First-principles data

Y2O2Se (P-3m1)
functional: DFT (r2SCAN)
average volume per atom: 17.3 Å^3/atom

orthorhombic GdMnO₃ (gadolinium manganite) (No. 62)
functional: r2SCAN+U
average volume per atom: 11.7 Å^3/atom
measured: volume = 11.59 Å³/atom (diffraction)

tetragonal VBrF (No. 109)
functional: r2SCAN+U
average volume per atom: 20.6 Å^3/atom

trigonal La₂Au₇Sb₃ (No. 150)
functional: DFT (PBE)
average volume per atom: 23.5 Å^3/atom

Na2TeBr6 (P-31m)
functional: HSEsol
average volume per atom: 30.7 Å^3/atom

monoclinic NaMnF₄ (No. 14)
functional: DFT (r2SCAN)
average volume per atom: 12.8 Å^3/atom
measured: volume = 12.78 Å³/atom (diffraction)

orthorhombic VNiB₂ (No. 62)
functional: DFT (r2SCAN)
average volume per atom: 8.6 Å^3/atom

HfZrO4 (R-3m)
functional: DFT (r2SCAN)
average volume per atom: 10.9 Å^3/atom

CuFe2O2F4 (P42/mnm)
functional: r2SCAN+rVV10
average volume per atom: 10.8 Å^3/atom

monoclinic Lu₂O₂(SeO₄) (No. 15)
functional: hybrid DFT (HSE06)
average volume per atom: 11.9 Å^3/atom

hexagonal BaZnSn (No. 194)
functional: DFT (r2SCAN)
average volume per atom: 31.7 Å^3/atom
measured: volume = 31.37 Å³/atom (diffraction)

orthorhombic CaMgTe₂ (No. 33)
functional: DFT (PBE)
average volume per atom: 36.4 Å^3/atom

Cs4Ag2Te3 (C2/c)
functional: DFT (r2SCAN)
average volume per atom: 49.3 Å^3/atom

GeSi2O6 (C2)
functional: DFT (r2SCAN)
average volume per atom: 12.9 Å^3/atom

orthorhombic Li₅V₃O₈ (No. 19)
functional: r2SCAN+U
average volume per atom: 8.6 Å^3/atom

tetragonal BiOF (bismuth oxyfluoride) (No. 99)
functional: DFT (PBE)
average volume per atom: 16.2 Å^3/atom
measured: BiOF (P4/nmm): volume = 14.57 Å³/atom (diffraction)

rhombohedral Gd₂Co₃Ga (No. 166)
functional: DFT (r2SCAN)
average volume per atom: 16.9 Å^3/atom

orthorhombic Sb₂O₅ (antimony pentoxide) (No. 46)
functional: DFT (r2SCAN)
average volume per atom: 16.8 Å^3/atom
measured: Sb2O5 (C2/c): volume = 11.37 Å³/atom (diffraction)

tetragonal Ti₃W₂N₆ (No. 119)
functional: DFT (r2SCAN)
average volume per atom: 9.9 Å^3/atom

AgFe(SO4)2 (C2/m)
functional: r2SCAN+U
average volume per atom: 12.8 Å^3/atom

Ti2Ni2InSb (P-4m2)
functional: DFT (PBE)
average volume per atom: 17.6 Å^3/atom

orthorhombic Tb₂Ni₂Al (No. 71)
functional: DFT (r2SCAN)
average volume per atom: 18.6 Å^3/atom

Cu3Au-type ScIr₃
functional: DFT (PBE)
average volume per atom: 15.3 Å^3/atom

tetragonal KHfReO₆ (No. 129)
functional: DFT (r2SCAN)
average volume per atom: 13.7 Å^3/atom